Simulation summary

crystal; space group; system; theory; remark; mean atomic volume [Å³/atom]; experimental value
CH₇N₇O₄; Pc; under an applied pressure of 1.5 GPa; HSE06+D3; -; 8.5; CH7N7O4 (Pc) at ambient pressure: volume 9.59 Å³/atom (293 K, diffraction)
BiOsCa₂O₆; R3̄; -; PBEsol; doubtful: the cell isn't fully relaxed; 13.5; -
GaAlCo₂Ir₂Ca₄; C2; -; MACE-MPA-0 (machine-learned potential); -; 20.2; -
CdAl2O4; Imma; +4.5% biaxial strain in the (001) plane; r²SCAN+SOC; -; 11.1; -
AlIn₈; I4/mmm; -; PET-OMat-S (machine-learned potential); -; 26.6; -
NbTa₂PO₁₀; Cm; -; PET-OMat-S (machine-learned potential); -; 11.9; -
Ni₂CoIr₃La₁₈; P1̄; -; r2SCAN; -; 34.6; -
Tl2HCl; P4/mmm; -; r2SCAN; -; 28.5; -